Computed values

When the zinc metagermanate ilmenite(0001) surface (outermost layer Zn, subsurface 3 O, from the bulk band edges) is calculated with HSE06, the electron affinity is 3.08 eV. When the tetragonal Ag2HgSiTe4(112) surface (I-42m, tetragonal) (outermost layer Te, subsurface Ag2HgSi, from the bulk band edges) is calculated with r2SCAN+rVV10, the electron affinity is 5.48 eV. We ran HSE06 on the (111) surface of vacancy-ordered double perovskite Rb2PdCl6 (Fm-3m) (ending in RbCl3 over Pd, from the bulk band edges) and found that its electron affinity is 5.31 eV. When the (110) facet of orthorhombic MgGaMoO4 (magnesium gallium molybdenum oxide) (Imma, orthorhombic) (outermost layer half a layer of Ga, subsurface MgMoO4, from the bulk band edges) is calculated with HSE06, the electron affinity is 2.41 eV. We ran HSE06 on the tetragonal zinc tetracyanonickelate(111) surface (P42/mcm, tetragonal) (outermost layer half a layer of Ni, subsurface ZnCN, from the bulk band edges) and found that its electron affinity is 3.09 eV. We ran HSE06 on the (001) facet of monoclinic Cd2Mn3O8 (cadmium manganese oxide) (C2/m, monoclinic) (outermost layer O, subsurface O and 2 Mn, from the bulk band edges) and found that its electron affinity is 4.74 eV. We ran r2SCAN on the (10-10) surface of Ba3MgRu2O9 (P63/mmc) (ending in Ba2O2 (out of Ba2Ru2O2) over 2 O, 2 Ru (out of Ba2Ru2O2) and 4 O, from the bulk band edges) and found that its electron affinity is 2.04 eV. When the triclinic Zn3(HPO4)(SeO3)2·H2O(1-10) surface (P-1, triclinic) (outermost layer O, subsurface half a layer of O, half a layer of Se, H, half a layer of O, ZnSe, O and O, from the bulk band edges) is calculated with r2SCAN, the electron affinity is 2.94 eV. When the (100) facet of orthorhombic CaTi2O5 (calcium titanium oxide) (Pbam, orthorhombic) (outermost layer 2 O, subsurface Ca and TiO2, from the bulk band edges) is calculated with HSE06, the electron affinity is 3.79 eV. When the orthorhombic Sn2(BF4)F3(101) surface (Pnma, orthorhombic) (outermost layer 2 F, subsurface B, from the bulk band edges) is calculated with r2SCAN+rVV10, the electron affinity is 2.55 eV. When the monoclinic Sr2Bi2O2Se3(010) surface (C2/m, monoclinic) (outermost layer Se (out of Sr2Bi2O2Se3), subsurface Sr2Bi2O2Se2 (out of Sr2Bi2O2Se3) and Sr2Bi2O2Se3, from the bulk band edges) is calculated with HSE06, the electron affinity is 3.59 eV. When the (10-17) facet of rhombohedral CaBiO3 (calcium bismuth oxide) (R3, rhombohedral) (outermost layer CaO, subsurface O, from the bulk band edges) is calculated with HSE06, the electron affinity is 4.36 eV. We ran r2SCAN+U on the 3R-cuprous chromite(01-12) surface (outermost layer O, subsurface CuCr, from the bulk band edges) and found that its electron affinity is 2.92 eV. We ran r2SCAN on the hexagonal SrInAsO(11-20) surface (P63mc, hexagonal) (outermost layer SrInAsO, subsurface SrInAsO, from the bulk band edges) and found that its electron affinity is 2.95 eV. We ran HSE06 on the triclinic BaY2Si2O7F2(001) surface (P-1, triclinic) (outermost layer Y, subsurface F, from the bulk band edges) and found that its electron affinity is 0.07 eV. When the (001) facet of monoclinic BaUTiO6 (barium uranium titanium oxide) (P21/c, monoclinic) (outermost layer O, subsurface O and U, from the bulk band edges) is calculated with HSE06, the electron affinity is 2.90 eV. When the (001) facet of monoclinic LaY3O6 (lanthanum yttrium oxide) (C2, monoclinic) (outermost layer Y, subsurface O, from the bulk band edges) is calculated with HSE06, the electron affinity is -0.04 eV. When the orthorhombic silver selenate(010) surface (Fddd, orthorhombic) (outermost layer 2 O, subsurface Ag, from the bulk band edges) is calculated with r2SCAN, the electron affinity is 5.65 eV. When the monoclinic Pb2Ti4O9F2(110) surface (C2/m, monoclinic) (outermost layer Pb, subsurface O, from the bulk band edges) is calculated with HSE06, the electron affinity is 3.37 eV. We ran r2SCAN+rVV10 on the rock salt strontium selenide(100) surface (outermost layer SrSe, subsurface SrSe, from the bulk band edges) and found that its electron affinity is 2.23 eV. When SrSe (Fm-3m) is measured, the electron affinity is 1.77 eV (temperature dependence of conductivity and thermionic emission). When the calcium ferrite-type CaAl2O4(001) surface (Pnma, orthorhombic) (outermost layer O, subsurface CaO, from the bulk band edges) is calculated with r2SCAN, the electron affinity is 1.45 eV. When the (100) facet of orthorhombic Al4SnO7 (aluminum tin oxide) (Pmn21, orthorhombic) (outermost layer AlO, subsurface O, from the bulk band edges) is calculated with r2SCAN, the electron affinity is 2.55 eV. When the cubic lithium tetrafluoroantimonate(110) surface (P213, cubic) (outermost layer F, subsurface Li, from the bulk band edges) is calculated with HSE06, the electron affinity is 2.05 eV. We ran HSE06 on the α-LiErO2(001) surface (outermost layer O, subsurface LiEr, from the bulk band edges) (remark: 4f levels left out) and found that its electron affinity is -0.76 eV. We ran HSE06 on the (010) facet of monoclinic SnMoF5 (tin molybdenum fluoride) (C2/c, monoclinic) (outermost layer Sn, subsurface 2 F, F, 2 F and 2 Mo, from the bulk band edges) and found that its electron affinity is 1.23 eV. When the (110) facet of orthorhombic CaAlO(BO3) (Ccc2, orthorhombic) (outermost layer Ca, subsurface O and B, from the bulk band edges) is calculated with r2SCAN, the electron affinity is 0.42 eV. We ran HSE06 on the (010) facet of triclinic Sr3Ga4O9 (strontium gallium oxide) (P-1, triclinic) (outermost layer Sr, subsurface O, from the bulk band edges) and found that its electron affinity is 1.10 eV. We ran r2SCAN on the (010) facet of orthorhombic Sr2Al6O11 (strontium aluminum oxide) (Pnnm, orthorhombic) (outermost layer Sr, subsurface SrO2, from the bulk band edges) and found that its electron affinity is -0.39 eV. When the (201) surface of K2SnBr6 (P4/mnc) (ending in half a plane of Br over half a plane of Br, half a plane of K2Br2, half a plane of Br, Sn, half a plane of Br and K2Br2, from the bulk band edges) is calculated with r2SCAN+rVV10, the electron affinity is 5.09 eV. When the (100) surface of NaLaNiWO6 (P21/m) (ending in 2 O over O and LaNiW, from the bulk band edges) is calculated with HSE06, the electron affinity is 2.81 eV. We ran HSE06 on the (01-1) surface of CuSeO4·5H2O (P-1) (ending in H (out of SeH) over OH (out of O2H), O (out of OH), H, H (out of OH), O (out of O2H), OH, Se (out of SeH) and H, from the bulk band edges) and found that its electron affinity is 3.16 eV. When the rhombohedral cadmium cyanamide(01-12) surface (R-3m, rhombohedral) (outermost layer N, subsurface CdC, from the bulk band edges) is calculated with HSE06, the electron affinity is 2.10 eV.